First-principles data

Compound; Symmetry; Method; Volume [Å³ per atom]; experiment
A15 IrTi₃; Pm3̄n; GGA-PBE; 15.7; volume 15.71 Å³/atom (diffraction)